Computed values

When Li2NiMn3O8 (R3m) is calculated with DFT-PBEsol, the highest spin magnetic moment among all atomic sites is 2.679 μB. As measured, LiNi0.5Mn1.5O4 (cation-ordered cubic spinel, P4332) has an ordered moment of 2.8 μB (for Mn, 5 K, neutron powder diffraction).
When Li5Fe2Ir2O10 (C2) is calculated with DFT-r2SCAN, the highest spin magnetic moment among all atomic sites is 4.020 μB.
We ran PBE+U on copper nickel oxide (Cu$_{5}$NiO$_{4}$) (Pmn2$_{1}$) and found that its highest spin magnetic moment among all atomic sites is 1.720 μB.
We ran DFT-r2SCAN on sodium cadmium iron fluoride (NaCdFeF$_{6}$) (P321) and found that its highest spin magnetic moment among all atomic sites is 4.290 μB.
We ran LAK on Fe3AlSi (Pm-3m) and found that its highest spin magnetic moment among all atomic sites is 2.478 μB.
We ran PBE+U on gadolinium palladium germanide (Gd$_{2}$Pd$_{2}$Ge) (Fdd2) and found that its highest spin magnetic moment among all atomic sites is 7.020 μB.
We ran DFT-PBE on cadmium manganese zinc telluride (Cd$_{2}$MnZnTe$_{4}$) (Cm) (+3% [100] uniaxial strain, lateral dimensions fixed) and found that its highest spin magnetic moment among all atomic sites is 4.805 μB, its energy relative to the unstrained structure is 5.901 meV atom⁻¹ and its uniaxial stress (tension positive) is 1.799 GPa.
We ran DFT-HSE06 on sodium nickel chloride (Na$_{2}$NiCl$_{4}$) (I4$_{1}$/amd) (FM state) and found that its highest spin magnetic moment among all atomic sites is 1.605 μB.